Simulation summary

In experiments on unstrained Ni3S2 (R32), the band gap is 0 eV (a metal, no gap). Within LDA (VWN), Ni3S2 (R32) (+3% biaxial strain in the (0001) plane) is found to have a calculated E_g of 0.0 eV. Within r2SCAN meta-GGA, lead hafnium niobium oxide (Pb2HfNbO6) (No. 160) (P = 9 GPa) is found to have a calculated E_g of 0.0 eV. Within HSE06@PBE, antiperovskite Ca3SbN (under uniaxial strain of -1% in the [110] direction) is found to have a calculated E_g of 1.3 eV. Within HSE06 hybrid DFT, scandium gallium nitride (Sc2GaN3) (No. 71) (constrained to the Sc2InN3 lattice) is found to have a calculated E_g of 2.0 eV. PbGe2SiO8 (No. 5) (under uniaxial strain of +1% in the [100] direction) was studied in DFT (PBE), where its calculated E_g equals 1.7 eV. Pt3NbS4Se4 (No. 156) was studied in PBE+D3(BJ), where its calculated E_g equals 0.0 eV. SnSiGeO6 (No. 1) ((001) plane strained biaxially by -3%) was studied in HSE06@PBE, where its calculated E_g equals 4.9 eV. An ultrathin sheet of niobium molybdenum rhenium sulfide (NbMo2ReS8) (biaxial in-plane strain ε = +3%) was studied in GFN1-xTB (tight binding) (remark: doubtful: the gap is so narrow that the bands may be crossed or inverted), where its calculated E_g equals 0.1 eV. Within HSE06 hybrid DFT, YScGaN3 (P3m1) (+1% uniaxial strain along [11-20]) is found to have a calculated E_g of 1.8 eV. magnesium zinc oxide (Mg2ZnO3) (No. 164) ((11-20)-plane biaxial strain: +1%, cell clamped out of plane) was studied in DFT (PBEsol), where its calculated E_g equals 2.9 eV. potassium titanium chloride (K2TiCl6) (No. 14) (constrained to the K2SnCl6 lattice) was studied in DFT-LDA, where its calculated E_g equals 2.1 eV. Measurements on CuGaO2 (delafossite) find an optical gap of 3.6 eV (direct absorption edge). Within DFT-LDA, 2H-CuGaO2 (No. 194) is found to have a calculated E_g of 1.0 eV.